Computed values

compound	symmetry	case	method	formation energy per atom [eV atom⁻¹]	lab value
K6AlVO6	Cm	-	r2SCAN+U	-2.1	-
CuCrS2	P21/m	-	r2SCAN+rVV10	-0.7	-
orthorhombic RhAlMgO<sub>4</sub>	Imma, No. 74	-	r²SCAN	-2.3	-
orthorhombic Nb<sub>3</sub>C	Pmmn, No. 59	-	r²SCAN	-0.4	-
1T-GeS<sub>2</sub>	P-3m1, No. 164	-	optB86b-vdW	-0.3	GeS2 (P21/c): formation enthalpy -125 kJ/mol (at 298 K, by fluorine bomb calorimetry)
orthorhombic MgTe<sub>2</sub>	Pnnm, No. 58	-	r2SCAN+rVV10	-0.7	-
cubic SnAg<sub>3</sub>	Fm-3m, No. 225	-	PBEsol	0.0	SnAg3 (Pmmn): formation enthalpy -18.76 kJ/mol (298.15 K, solid-state EMF at 327-427 K)
trigonal Nb<sub>3</sub>LiSbBr<sub>3</sub>Cl<sub>4</sub>	P3m1, No. 156	-	r2SCAN+rVV10	-1.2	-
LiNiO2	C2/m	-	r2SCAN+U	-1.5	LiNiO2 (R-3m): formation enthalpy -593.2 kJ/mol, or -1.537 eV/atom (powder, 298 K, high-temperature oxide melt drop solution calorimetry)
monoclinic Lu<sub>2</sub>Si<sub>2</sub>O<sub>7</sub>	P2<sub>1</sub>/c, No. 14	-	HSE06	-3.3	-
rhombohedral In<sub>2</sub>SbTe<sub>4</sub>	R-3m, No. 166	-	rVV10	-0.2	-
γ-BeLi<sub>2</sub>SiO<sub>4</sub>	-	-	r²SCAN	-2.8	-
VMn2Co3Ge2Si	Amm2	-	r²SCAN	-0.4	-
rhombohedral ordered Ga<sub>0.25</sub>Al<sub>0.75</sub>N	R3m, No. 160	-	HSE06	-1.2	-
monoclinic NdLiTe<sub>5</sub>Se	P2<sub>1</sub>/m, No. 11	-	vdW-DF3-opt2	-0.7	-
Ti3O4(TeO3)2	P-1	-	HSE06	-2.3	-
triclinic Ti<sub>2</sub>KCs<sub>5</sub>O<sub>7</sub>	P-1, No. 2	-	r²SCAN	-2.4	-
cubic TaCaN<sub>2</sub>	Fd-3m, No. 227	-	r²SCAN	-1.4	TaCaN2 (R-3m): formation enthalpy -643.7 kJ/mol (powder, high-temperature oxide melt drop solution calorimetry)
hexagonal MgLa<sub>3</sub>Sb<sub>5</sub>	P6<sub>3</sub>/mcm, No. 193	-	r²SCAN	-1.1	-
Ba2Ni2Cu	P-3m1	-	r²SCAN	0.0	-
triclinic Sn<sub>17</sub>Ge<sub>2</sub>	P1, No. 1	spin polarisation off	r²SCAN	0.1	-
triclinic Zr<sub>12</sub>O<sub>23</sub>	P1, No. 1	-	r²SCAN	-3.7	-
rhombohedral Mg<sub>5</sub>SiO<sub>4</sub>	R-3m, No. 166	-	r²SCAN	-2.3	-
rhombohedral InBa<sub>2</sub>NaTe<sub>3</sub>	R3m, No. 160	-	r²SCAN	-1.4	-